First-principles data

Hf6Ta3Sn4C6 in P-3m1 by r2SCAN => formation energy from the elements -0.7 eV atom⁻¹
Ba2ScSbO6 in Fm-3m by HSE06 => calculated min. direct gap 5.40 eV, calculated E<sub>g</sub>^SOC 5.34 eV; vs lab value: band gap 4.2 eV (powder, diffuse reflectance)